First-principles data

Compound & Symmetry & Case & Theory & Remark & Calculated band gap [eV] & observed \\
\hline
ordered Cd$_{0.5}$Hg$_{0.5}$S$_{0.5}$Te$_{0.5}$ & R3m & - & HSE06 & doubtful: the step to a band edge, which was taken from another method's bands, may not hold here & 0.00 & - \\
ZnSnO$_{2}$ & P4mm & - & GW (G0W0@PBE) & - & 2.17 & - \\
4H-ZnS & P63mc & -1.6% biaxial strain in the (0001) plane & HSE06@PBE & - & 3.22 & unstrained ZnS (4H, P63mc): band gap = 3.85 eV \\
SnGeSi4As8 & Pm & - & r²SCAN+D3(BJ) & - & 0.00 & - \\
ordered In$_{0.5}$Ga$_{0.25}$Al$_{0.25}$Sb & Cm & - & HSE06 & - & 0.50 & - \\
VReS2Te2 & P-6m2, hexagonal & on the lattice of MoReS2Te2 & PBE+D3(BJ) & - & 0.00 & - \\
MnPd$_{2}$Sb & Pm-3m & - & PBEsol & - & 0.00 & - \\
SnSi4C5 & P3m1 & +1% biaxial strain in the (11-20) plane & B3LYP & - & 2.05 & - \\
monoclinic indium vanadate & C2/m & - & PBE0 & - & 5.21 & - \\
ordered W$_{0.5}$Mo$_{0.5}$Se$_{2}$ & P-6m2 & biaxially strained by -1.2% in the (0001) plane & GLLB-SC & - & 1.27 & W0.5Mo0.5Se2 (monolayer, P63/mmc): optical gap = 1.57 eV (monolayer, 300 K, photoluminescence) \\
BaCaZr2O6 & P4/mmm & - & HSE06+D3(BJ) & - & 4.74 & - \\
GeS$_{2}$O$_{6}$ & P2$_{1}$/c & - & HSE06@PBE & - & 4.85 & - \\
hexagonal lanthanum(III) bromide & P6$_{3}$/m & - & PBEsol & - & 3.22 & optical gap = 5.4 eV (10 K, synchrotron luminescence excitation spectra) \\
β-copper gallium oxide & - & biaxially strained by -1.5% in the (100) plane & PBE+D3 & - & 0.25 & unstrained CuGaO2 (Pna21): band gap = 1.47 eV (powder, diffuse reflectance absorption edge) \\
ordered NiGe$_{0.25}$Si$_{0.75}$ & Pm & ε_[010] = -1%, uniaxial & PW91 & - & 0.00 & - \\
CaHgGeSb$_{2}$ & P-6m2 & biaxially strained by -2.4% in the (0001) plane & r²SCAN+rVV10 & - & 0.00 & - \\
hexagonal cadmium(II) sulfide & - & biaxially strained by -0.8% in the (0001) plane & PBE & - & 1.10 & unstrained CdS (wurtzite, P63mc): band gap = 2.42 eV (at Γ) \\
Rb$_{3}$BrI$_{2}$ & P4/mmm & - & HSE06@PBE & - & 4.38 & - \\
BaPbF$_{2}$I$_{2}$ & R-3m & - & PBE & - & 2.33 & - \\
glaserite-type K$_{1.5}$Na$_{0.5}$CrO$_{4}$ & - & ε_[0001] = -3%, uniaxial & LDA & - & 2.94 & - \\
HfSeTe & - & sheet, on the lattice of VSeTe & HSE06 & - & 0.00 & - \\
AgInSTe & I2$_{1}$2$_{1}$2$_{1}$ & - & HSE06@PBE & - & 0.99 & - \\
YReOs$_{2}$Si$_{2}$ & Cmmm & - & optB86b-vdW & - & 0.00 & - \\
cubic perovskite strontium zirconium oxide & - & at 1.5 gigapascals & PBE0@PBE & - & 5.96 & - \\